Simulation summary

[hybrid DFT (HSE06)] Tl2WO4 (space group P-3m1): theoretical energy gap = 4.19 eV
[DFT (r2SCAN)] YPd2Ge (space group Pnma): theoretical energy gap = 0.00 eV
[hybrid DFT (HSE06)] KGaTe2 (space group I-42d): theoretical energy gap = 2.12 eV
[hybrid DFT (HSE06)] Li3SbS4 (space group Pmn21): theoretical energy gap = 3.36 eV
[hybrid DFT (HSE06)] CaCdO2 (space group Pnma): theoretical energy gap = 2.03 eV; vs observed: Cd0.5Ca0.5O (alloy, Fm-3m): optical gap = 2.83 eV
[hybrid DFT (HSE06)] SmCrO3 (space group Pnma) (remark: 4f levels left out): theoretical energy gap = 4.41 eV
[PBE0] BiZr15O32 (space group P1): theoretical energy gap = 1.76 eV
[hybrid DFT (HSE06)] RbLaW2O8 (space group C2/m): theoretical energy gap = 5.22 eV
[r2SCANh] Al6Ge5 (space group R-3c): theoretical energy gap = 1.01 eV
[DD-r2SCANH] 10H-SiC (space group P3m1): theoretical energy gap = 3.26 eV; vs observed: SiC (6H, P63mc): band gap = 3.02 eV (indirect)
[hybrid DFT (HSE06)] SrV2O6 (space group Pnma): theoretical energy gap = 4.33 eV
[hybrid DFT (HSE06)] β-Lu2Si2O7: theoretical energy gap = 6.51 eV; vs observed: optical gap = 7.15 eV (10 K, exciton peak in synchrotron VUV luminescence excitation)
[HSE06+D3] Ba2Bi2O5 (space group P21/c): theoretical energy gap = 2.89 eV
[HSE06+D3] Sb2Te3 (space group Pnma): theoretical energy gap = 0.63 eV; vs observed: Sb2Te3 (tetradymite, R-3m): band gap = 0.3 eV (298 K)
[r2SCAN+rVV10] NaSr8Mn15Sb16 (space group Cm): theoretical energy gap = 0.00 eV
[DD-RSH-CAM with spin-orbit coupling] MgZn4S5 (space group P3m1): theoretical energy gap = 4.23 eV